Crystal & Symmetry & Case & Method & Remark & Result & experiment \\
\hline
Hf6N2O & P-31m & at 7.5 GPa & r²SCAN & - & lowest optical phonon frequency at Γ (imaginary shown as negative) 104.5 cm^-1 & - \\
wurtzite BeO & P63mc & +6.75% shear strain between [1-100] and [11-20] & PBE0-1/3 & - & computed band gap Eg 11.0 eV & unstrained BeO (wurtzite, P63mc): band gap 10.6 eV \\
BaMg2As2 & Fddd & - & r²SCAN & - & density 4.072 g/cm^3; mean nearest-neighbour distance 2.748 Å; unit cell dimension a 8.700 Å; cell length b 11.04 Å; lattice constant c 11.40 Å; minimum nearest-neighbour distance for Mg 2.613 Å & - \\
HfZrAl & Pm & - & HISS & - & computed band gap Eg 0.0 eV & - \\
Ga2In4N3As3 & Pmm2 & - & HSE & - & computed band gap Eg 0.0 eV & - \\
Y4Cu3AgSn2 & Cm & - & DFT-LDA & - & computed band gap Eg 0.0 eV & - \\
Ta4RuCo & I422 & - & HSE & - & lowest optical phonon frequency at Γ (imaginary shown as negative) 79.14 cm^-1 & - \\
LaAgZn2Al & Imm2 & - & SCAN & - & density of states N(E) averaged over approximately EF ± 0.2 eV 0.589 states/eV per atom & - \\
ZrTiBSe & P-6m2 & - & GGA-PBEsol & - & electron-phonon resistivity at 300 K 34 micro-ohm cm & - \\
MoP & P-6m2 & +3% shear strain between [0001] and [11-20] & r²SCAN & without LO-TO splitting & highest-frequency Γ mode without LO–TO splitting 431 cm^-1 & unstrained MoP (P-6m2): highest zone-centre phonon 409 cm⁻¹ (single crystal, Raman at room temperature) \\
Cs2Sb2OTe3 & P1 & - & GGA-PBEsol & - & bulk modulus B 12 GPa & - \\
AuBiOSe & Cmme & on the lattice of AuBiOS & HSE & doubtful & computed band gap Eg 0.2 eV & - \\
Ba3InN & Pm-3m & - & HSE & - & computed band gap Eg 0.0 eV & - \\
solid hydrogen peroxide (HO) & - & external pressure of 8 GPa & vdW-DF-cx & without LO-TO splitting & highest-frequency Γ mode without LO–TO splitting 2662 cm^-1 & - \\
BaS2O6 & R3 & using the CaS2O6 cell parameters & SevenNet-0+D3(BJ) (machine-learned potential) & - & lowest optical phonon frequency at Γ (imaginary shown as negative) 47.15 cm^-1 & - \\
Ti4GaGe & P4/mmm & - & rSCAN & doubtful: it includes the strain energy of another functional's geometry & E_form -0.5 eV per atom & - \\